Benchmark for C14H22 (P21/c)

Volume: calculated: r2SCAN+rVV10 7.98 Å³/atom | lab: 8.55 Å³/atom (173 K, diffraction)